Q: What does PBE give for Zr4CN3 in C2/m?
A: The cell volume per atom is 12 A^3/atom.

Task: estimate the PBE result for Lu1 O3 Y1 in P3m1 (SL with (m, n) = (1, 1)).
Answer: cell volume per atom 13 A^3/atom

Q: What does Stillinger-Weber (force field) give for ordered Cd0.5Hg0.5S in P3m1 (SL with (m, n) = (2, 2))?
A: The cell volume per atom is 25 A^3/atom.

Task: estimate the MACE-MPA-0 (machine-learned potential) result for La1 O3 Y1 in P3m1 (SL with (m, n) = (1, 1)).
Answer: cell volume per atom 15 A^3/atom

Task: estimate the PET-MAD-S 1.6+D3(BJ) (machine-learned potential) result for ordered Ba0.5Sr0.5TiO3 in P4/mmm (SL with (m, n) = (1, 1)).
Answer: cell volume per atom 12 A^3/atom

Q: What does revPBE give for ordered Cd0.25Mg0.25Zn0.5Se0.5S0.5 in P3m1 (SL with (m, n) = (2, 2))?
A: The cell volume per atom is 25 A^3/atom.

Q: What does PBE+D3(BJ) give for ordered Mo0.5W0.5S0.5Se1.5 in P3m1 (SL with (m, n) = (2, 2))?
A: The cell volume per atom is 19 A^3/atom.

Task: estimate the SevenNet-0 (machine-learned potential) result for Zr2Sn2S4SeTe3 in Cm (1 + 1 superlattice).
Answer: cell volume per atom 28 A^3/atom

Task: estimate the r2SCAN+D3(BJ) result for ordered Ta0.5Nb0.5WS2Se2 in Pm (SL with (m, n) = (2, 2)).
Answer: cell volume per atom 20 A^3/atom

Q: What does PBE give for NaCl-type HfC?
A: The cell volume per atom is 13 A^3/atom.

Q: What does Stillinger-Weber (force field) give for Cd1 Hg1 S3 Zn1 in P3m1?
A: The cell volume per atom is 23 A^3/atom.

Task: estimate the PBEsol result for GeO2 in I41/amd.
Answer: cell volume per atom 11 A^3/atom
When GeO2 (P42/mnm) is measured, the volume is 9.21 Å³/atom (diffraction).